DFT results

Ni4SiTi3 [Pm]
functional: PET-OMat-S (machine-learned potential)
remark: without LO-TO splitting
highest zone-center phonon: 379 cm-1

14H-SiC [P3m1], +1% biaxial strain in the (0001) plane
functional: GFN1-xTB (tight binding)
theoretical smallest direct gap: 2.890 eV
observed: unstrained SiC (cubic, F-43m): smallest direct gap 6.0 eV (300 K)

Fe3C2 [Pnma]
functional: MACE-MPA-0 (machine-learned potential)
volume: 8.0 Å³/atom

AlB5N6 [P-6m2]
functional: PBE+D3(BJ)
volume: 9.9 Å³/atom

MnCoAsBr [P3m1], at 4 GPa
functional: DFT (LDA)
density of states within about 0.2 eV of the Fermi level: 0.838 states/eV per atom
mean Fermi velocity: 2.202 10⁵ m/s
spin polarisation near the Fermi level: -22.47 %
largest spin moment on one atom: 3.373 μB

GeSnPSb [R3m]
functional: PBE+D3(BJ)
density: 4.808 g/cm³
mean distance to the nearest neighbour: 2.601 Å
lattice constant a: 3.968 Å
lattice constant c: 26.15 Å
mean distance from the Ge site to its 3 nearest neighbours: 2.531 Å

Zr2CN [C2/m]
functional: DFT-r2SCAN
density: 6.878 g/cm³
mean distance to the nearest neighbour: 2.309 Å
lattice constant a: 10.91 Å
lattice constant b: 3.290 Å
lattice constant c: 5.696 Å
β of the conventional cell: 100.0 °

VHfCN [R3m]
functional: DFT (LDA)
density of states within about 0.2 eV of the Fermi level: 0.438 states/eV per atom
mean Fermi velocity: 4.109 10⁵ m/s

SnGe7 [P3m1]
functional: SevenNet-0 (machine-learned potential)
formation energy: 0.02 eV/atom

Zr4C3 [R-3m]
functional: MACE-MPA-0 (machine-learned potential)
formation energy: -0.80 eV/atom

YScSi2O7 [C2], (001) biaxial strain, ε = -0.75%
functional: DFT (LDA)
electron effective mass: 1.90 m_e

Pd2Au2In3Sn [Amm2], uniaxial [001] strain of +2.4%
functional: WC
density of states within about 0.4 eV of the Fermi level: 0.329 states/eV per atom

Zn2STe [R3m]
functional: SevenNet-l3i5 (machine-learned potential)
volume: 25.0 Å³/atom

Li2CoTiO4 [P1], Cm order
functional: DFT-PBE
volume: 9.0 Å³/atom

CsInI4 [Cmmm]
functional: DFT-r2SCAN
formation energy: -1.09 eV/atom

GaAl2BBi4 [P3m1]
functional: SevenNet-0 (machine-learned potential)
lowest optical phonon at the zone centre (negative if imaginary): -26.52 cm⁻¹

NaSb [P4/mmm]
functional: DFT-PBEsol
lowest optical phonon at the zone centre (negative if imaginary): 112.8 cm⁻¹

TiSn3S2Se6 [P3m1], at 1.5 GPa
functional: PET-MAD-S 1.6+D3(BJ) (machine-learned potential)
volume: 23.4 Å³/atom

CrAlB3 [Cm]
functional: DFT-PBEsol
formation energy: -0.12 eV/atom

CdSe [Fm-3m]
functional: DFT (LDA)
volume: 21.9 Å³/atom
observed: CdSe (P63mc): volume 28.05 Å³/atom (diffraction)

Nb4CdAlC2 [P-6m2]
functional: MACE-MPA-0 (machine-learned potential)
shear modulus (Hill average): 71.69 GPa
Young's modulus (Hill average): 183.8 GPa
elastic constant C11: 242.3 GPa
elastic constant C12: 102.7 GPa
elastic constant C13: 85.98 GPa
elastic constant C33: 230.4 GPa

Hf2N (dihafnium nitride) [P4_2/mnm], lattice parameters set to Ti2N values
functional: DFT-PBEsol
remark: doubtful: the average over energy may be far from the value at the Fermi level itself, and can even change the other way
density of states within about 0.2 eV of the Fermi level: 0.446 states/eV per atom

β-zinc pyrovanadate, (010) biaxial strain, ε = +1%
functional: PBE+U
theoretical band gap: 2.23 eV

NbOI2 (niobium oxide diiodide), two-dimensional structure
functional: DFT-PBEsol
lattice constant b: 7.465 Å
height between the outermost atoms: 4.558 Å

ScAlIn2O6 [R3]
functional: DFT-PBEsol
electron effective mass: 0.32 m_e

In2GaAlN4 [P3m1], (0001) biaxial strain, ε = +0.8%
functional: DFT-PBEsol
hole mass (harmonic mean over directions): 0.267 m_e
energy relative to the unstrained cell: 1.478 meV/atom
mean in-plane stress, positive in tension: 2.378 GPa

IrNi2Cu2 [R-3m], lattice parameters set to CoNi2Cu2 values
functional: revPBE
density of states within about 0.2 eV of the Fermi level: 1.066 states/eV per atom

Rb4KFe3O6 [I-42d]
functional: PBE+U
largest spin moment on one atom: 4.110 μB

In5GaAlN7 [R3m], +1.2% biaxial strain in the (0001) plane
functional: MACE-MPA-0 (machine-learned potential)
energy relative to the unstrained cell: 3.187 meV/atom
mean in-plane stress, positive in tension: 2.848 GPa

KF (potassium fluoride), two-dimensional structure
functional: DFT-r2SCAN
theoretical band gap: 5.93 eV

InAlPAs [Pmm2]
functional: DFT-PBE
formation energy: -0.39 eV/atom

Cd2SeS [Pmn2_1], (001) biaxial strain, ε = +1%
functional: DFT-r2SCAN
electron effective mass: 0.12 m_e